Simulation summary

Formula & Space group & Case & lab value & Theory & Remark & Result \\
\hline
InAlCO & P3m1 & -2.4% biaxial strain in the (0001) plane & - & LAK & - & theoretical band gap 0.00 eV \\
PtIrSi2 & Pm & - & - & r²SCAN & - & density 12.55 g/cm³; mean distance to the nearest neighbour 2.405 Å; lattice constant a 8.132 Å; lattice constant b 3.552 Å; lattice constant c 8.171 Å; β of the conventional cell 96.00 ° \\
polar orthorhombic zirconium oxide & - & -1.5% biaxial strain in the (001) plane & ZrO2 (Pca21): a = 5.26, b = 5.068, c = 5.077 Å (diffraction, on the paper's own axes); unstrained ZrO2 (baddeleyite, P21/c): density = 5.82 g/cm³ (mineral) & PBEsol & - & lattice constant a 5.179 Å; lattice constant b 4.978 Å; lattice constant c 5.127 Å; density 6.192 g/cm³; mean distance to the nearest neighbour 2.056 Å; shortest distance from Zr to its first shell of neighbours 2.024 Å \\
CuO$_4$Sn$_3$ & P4/mmm & - & - & MACE-MPA-0 (machine-learned potential) & - & lowest optical phonon at the zone centre (negative if imaginary) -244.2 cm⁻¹ \\
ordered Sn$_{0.5}$Ge$_{0.5}$Pb$_3$ & P$\bar{4}$2m & - & - & PET-OMat-S (machine-learned potential) & - & formation energy 0.26 eV per atom \\
SnGe2SeTe2 & P3m1 & +0.75% biaxial strain in the (0001) plane & - & PBEsol & - & lattice constant a 4.202 Å; lattice constant c 10.35 Å; density 6.277 g/cm³; mean distance to the nearest neighbour 2.851 Å; shortest distance from Te to its first shell of neighbours 2.852 Å; longest distance from Te to its first shell of neighbours 3.101 Å \\
MoNa$_2$O$_6$Re & R$\bar{3}$ & +2.4% shear strain between [1-100] and [0001] & - & PBE & - & density of states within about 0.2 eV of the Fermi level 0.278 states/eV per atom; energy relative to the unstrained cell 2.102 meV/atom; shear stress 2.565 GPa \\
B20 cobalt monosilicide & P2$_1$3 & +1% biaxial strain in the (111) plane & - & GFN1-xTB (tight binding) & - & energy relative to the unstrained cell 1.953 meV/atom; mean in-plane stress, positive in tension 2.695 GPa \\
ClPPbTa & - & two-dimensional structure & - & RPBE & - & density of states within about 0.2 eV of the Fermi level 0.312 states/eV per atom \\
InB3N4 & P-43m & - & - & MACE-MPA-0 (machine-learned potential) & - & bulk modulus 229 GPa \\
AlEuP$_2$Zn & P2$_1$/m & - & - & SevenNet-l3i5 (machine-learned potential) & doubtful: it relaxed to a cell whose proportions differ from the given one's by over 8% & volume 20.4 Å³ per atom \\
BaTe$_3$Ti & P6$_3$/mmc & -2% biaxial strain in the (0001) plane & - & PBE & - & theoretical band gap 0.00 eV \\
AlAs$_3$B$_2$ & P$\bar{6}$m2 & at 2 GPa & - & LDA & - & theoretical band gap 0.00 eV \\
CuAl2-type chromium diantimonide & - & spins ferromagnetic & CrSb2 (Pnnm): ordered moment = 1.94 μB (for Cr, by neutron diffraction) & LDA & - & density of states within about 0.4 eV of the Fermi level 0.660 states/eV per atom; spin polarisation near the Fermi level 20.51 %; largest spin moment on one atom 2.306 μB \\
O$_4$SnW & P4/mmm & - & - & LDA & - & density of states within about 0.2 eV of the Fermi level 0.634 states/eV per atom \\
ordered GaP$_{0.25}$As$_{0.5}$Sb$_{0.25}$ & P3m1 & - & - & optB88-vdW & - & volume 25.0 Å³ per atom \\